Within r2SCAN, TiCrC (R3m) is found to have a volume per atom of 11.3 Å³/atom.

Ta3Mo13 (Pm-3m) was studied in PBEsol, where its volume per atom equals 15.7 Å³/atom.

Within HSE06, monoclinic TaV₃CrRh (Pm) is found to have a volume per atom of 13.6 Å³/atom.

orthorhombic distrontium silicate (Fddd) was studied in r2SCAN, where its volume per atom equals 15.2 Å³/atom.

tetragonal silver tetrathioarsenate (I-42m) was studied in PBEsol, where its volume per atom equals 21.9 Å³/atom. In experiments on Ag3AsS4 (Pmn21), the volume is 22.33 Å³/atom (diffraction).

Within PET-OMat-S (machine-learned potential), trigonal WAlO₄ (P-3m1) is found to have a volume per atom of 16.1 Å³/atom. When WAlO4 (C2/m) is measured, the volume is 9.78 Å³/atom (diffraction).

Within PET-OMat-S (machine-learned potential), rhombohedral Y₄Ag₂ZnAl (R-3m) is found to have a volume per atom of 23.9 Å³/atom.

Co2Ag3Al2 (P-1) was studied in MACE-MPA-0 (machine-learned potential), where its volume per atom equals 14.7 Å³/atom.

Within LDA, tetragonal YAgS₂ (P-42₁m) is found to have a volume per atom of 20.4 Å³/atom.

Within MACE-MPA-0 (machine-learned potential), orthorhombic NiGe (Pnma) is found to have a volume per atom of 13.7 Å³/atom. Measurements on it find a volume of 13.40 Å³/atom (diffraction).

K2Na2PbO4 (C2/m) was studied in PBEsol, where its volume per atom equals 16.9 Å³/atom.

Within PBEsol, orthorhombic Zr₈Fe₃Pt (C222) is found to have a volume per atom of 18.5 Å³/atom.

Within HSE06, alpha-cristobalite silicon dioxide (P4₁2₁2) is found to have a volume per atom of 15.1 Å³/atom. Experimentally, it has a volume of 14.27 Å³/atom (296 K, diffraction).

Within PET-OMat-S (machine-learned potential), tetragonal V₂Bi (I4/mmm) is found to have a volume per atom of 18.8 Å³/atom.

orthorhombic NdCoGe₂ (Cmcm) was studied in r2SCAN, where its volume per atom equals 18.4 Å³/atom.

Within r²SCAN+D3(BJ), monoclinic Pd₃Te₃Se (Cm) is found to have a volume per atom of 22.2 Å³/atom.

Within r2SCAN, hexagonal dizirconium silicide (P-62m) is found to have a volume per atom of 19.8 Å³/atom. In the lab, Zr2Si (I4/mcm) shows a volume of 19.29 Å³/atom (diffraction).

rhombohedral Co₃Pd₂Ni₃ (R3m) was studied in PET-OMat-S (machine-learned potential), where its volume per atom equals 12.1 Å³/atom.

monoclinic Y₄SnSbSe₂ (P2/m) was studied in PET-OMat-S (machine-learned potential), where its volume per atom equals 27.2 Å³/atom.

tetragonal BaCrS₂ (P4/nmm) was studied in PBEsol, where its volume per atom equals 22.9 Å³/atom.

Within WC, Al2InSi3C3N3 (P31m) is found to have a volume per atom of 11.1 Å³/atom.

orthorhombic ZrIrGe (Pnma) was studied in HSE06, where its volume per atom equals 16.6 Å³/atom.

Within MACE-MPA-0 (machine-learned potential), orthorhombic Cs₄Ag₂PAs (Amm2) is found to have a volume per atom of 36.5 Å³/atom.

Within rev-vdW-DF2, Bi2STeCl2 (Cm) is found to have a volume per atom of 30.5 Å³/atom.

Within PET-OMat-S (machine-learned potential), cubic ZrV₃Ni₈Ga₄ (Pm-3m) is found to have a volume per atom of 12.7 Å³/atom.

Mn2Ni4Zn3 (C2/m) was studied in MACE-MPA-0 (machine-learned potential), where its volume per atom equals 12.3 Å³/atom.

vacancy-ordered double perovskite cesium hexachlorotellurate was studied in PET-MAD-S 1.6 (machine-learned potential), where its volume per atom equals 32.6 Å³/atom. When it is measured, the volume is 31.69 Å³/atom (diffraction).

Within HSE06, orthorhombic Ca₂GeS₄ (Fddd) is found to have a volume per atom of 25.1 Å³/atom.

Within MACE-MPA-0 (machine-learned potential), rhombohedral CuNbSe₃ (R-3) is found to have a volume per atom of 20.4 Å³/atom.

Within PET-MAD-S 1.6 (machine-learned potential), tetragonal NbPdZn₂ (P4/mmm) is found to have a volume per atom of 14.9 Å³/atom.

Within HSE06, MgCdHg2Te4 (R3m) is found to have a volume per atom of 35.0 Å³/atom.

Within MS1, wurtzite BAs (P63mc) is found to have a volume per atom of 13.8 Å³/atom. In experiments on BAs (F-43m), the volume is 13.63 Å³/atom (diffraction).